First-principles data

At the DFT-LDA level, Al$_2$SbAs (space group P$\bar{4}$m2, tetragonal) shows a ΔH$_f$ of -0.28 eV atom⁻¹. At the WC level, alpha-cristobalite SiO2 (space group P41212) shows a calculated minimum direct band gap of 5.721 eV. Measurements on SiO2 (P42/mnm) find an optical gap of 8.75 eV (single crystal, 290 K, optical absorption threshold). At the BLYP level, TaNb2P3 (space group C2) shows a V/N of 16.8 Å³/atom. According to GGA-PBE, Ag$_3$In$_4$Sb (space group Pm, monoclinic) (+1.5% shear deformation between [100] and [010]) has a mean density of states in a window of roughly ±0.2 eV centred on E$_F$ of 0.362 states/eV per atom.